Calculated properties

According to r2SCAN meta-GGA, Li₂MgGeO₄ in #13 has a shear modulus of 90.6 GPa and a Young's modulus of 220 GPa.
According to DFT (PBE), HfTaC₂ in #166 has a shear modulus of 207 GPa and a Young's modulus of 499 GPa. Experiment gives HfTaC2 (alloy, Fm-3m) a Young's modulus of 559.3 GPa.
At the r²SCAN+rVV10 level, CsNaLa2O4 in Pmc21 shows a shear modulus of 23.9 GPa and a Young's modulus of 60.1 GPa.
At the DFT (PBE) level, WFeB in #62 shows a shear modulus of 165.7 GPa and a Young's modulus of 422 GPa.
At the r2SCAN meta-GGA level, NiBe₆BC₂ in #139 (non-spin-polarized) shows a shear modulus of 174 GPa and a Young's modulus of 404 GPa.
At the r2SCAN meta-GGA level, half-Heusler ScPtSb in #216 shows a shear modulus of 60.3 GPa and a Young's modulus of 156 GPa.
At the r2SCAN meta-GGA level, Co₂Pd₂Pt₆Si in #123 shows a shear modulus of 71.6 GPa and a Young's modulus of 193 GPa.
According to r2SCAN meta-GGA, PtBiSb in #198 has a shear modulus of 49 GPa and a Young's modulus of 126 GPa.